Computed values

siderite (ferrous carbonate) by revTPSS, Reuss's bound, as under hydrostatic pressure → bulk modulus K 114 GPa; vs lab value: bulk modulus = 117 GPa (calcite structure, powder, 300 K, high-pressure XRD)
monoclinic silver(I) telluride by revPBE+D3 → a 7.960 angstrom, cell length b 4.345 angstrom, c-axis lattice parameter 8.978 angstrom, crystallographic angle β 123.76 degrees; vs lab value: a = 8.162, b = 4.467, c = 8.973 Å (monoclinic beta phase, P21/c setting, on the paper's own axes)
cubic perovskite cesium lead trichloride, at the r2SCAN+rVV10 geometry by PBE0 → calculated E_gap 3.29 eV
TiOCl in Pmmn by r2SCAN+U+rVV10, Reuss's bound, as under hydrostatic pressure → bulk modulus K 30 GPa; vs lab value: bulk modulus = 31 GPa (orthorhombic layered oxyhalide, ambient-pressure phase, 300 K, synchrotron x-ray powder diffraction)
nickel thiophosphate in C2/m by vdW-DF2 → volume per atom 20.8 Å³ per atom
BeI2 in I41/acd by HSE (remark: it relaxed far from the starting structure) → a 13.096 angstrom, c-axis lattice parameter 21.102 angstrom; vs lab value: a = 12.19, c = 21.325 Å (diffraction)
HgPt in P4/mmm by revTPSS → E_form -0.07 eV atom⁻¹
GdFeO3 in Pnma by r2SCAN+D3 → bulk modulus K 194 GPa; vs lab value: bulk modulus = 182 GPa (GdFeO3-type perovskite, isothermal, from high-pressure compression)
WCl4 in C2/m by B3LYP → E_form -0.94 eV atom⁻¹; vs lab value: formation enthalpy = -443 kJ/mol (298 K)
zircon-type lutetium orthophosphate by vdW-DF3-opt2 → volume per atom 11.6 Å³ per atom; vs lab value: volume = 11.45 Å³/atom (diffraction)
CsCu2I3 in Cmcm by vdW-DF3-opt2 → volume per atom 33.8 Å³ per atom; vs lab value: volume = 35.30 Å³/atom (diffraction)
Cr3Ir in Pm-3n by r²SCAN → E_form -0.04 eV atom⁻¹
AlC3Ta4 MAX phase by LDA → bulk modulus K 262 GPa; vs lab value: bulk modulus = 261 GPa (powder, anvil cell compression)
c-Zr3N4 in I-43d, on the r2SCAN structure by PBEsol-1/2 → calculated direct band gap 2.28 eV; vs lab value: band gap = 1.6 eV (cubic (c-Zr3N4))
dwornikite (NiSO4·H2O) by LDA → spin magnetic moment of Ni 1.52 μB
Cs2O12TeW3 in P63 by PBE+U (remark: of the electrons alone, at long wavelengths) → index of refraction 2.04, double refraction 0.177
boron subphosphide in R-3m by LDA → a 5.928 angstrom, c-axis lattice parameter 11.695 angstrom; vs lab value: a = 5.984, c = 11.85 Å (rhombohedral, hexagonal axes)
ytterbium dialuminide in Fd-3m by r2SCAN+D3 → volume per atom 19.6 Å³ per atom
cubic SrF2 in Fm-3m by r2SCAN0 → elastic constant C33 132 GPa, elastic constant C44 35.1 GPa, elastic constant C66 35.1 GPa; vs lab value: C44 = 31.87 GPa (single crystal, 300 K)
ClO8Pb2Se2V in P21 by HSE06, corrected for spin-orbit coupling → E_form -1.28 eV atom⁻¹
CrSb2 in Pnnm by SCAN → E_form -0.03 eV atom⁻¹
Ba2InSe5Y in Cmc21 by r2SCAN+rVV10 → calculated E_gap 1.58 eV; vs lab value: band gap = 2.31 eV (powder, diffuse reflectance)
cubic perovskite barium tin oxide by BLYP → a 4.228 angstrom; vs lab value: a = 4.1 Å (perovskite)
bismuth oxide iodate in Pca21 by GGA-PBE → E_form -0.73 eV atom⁻¹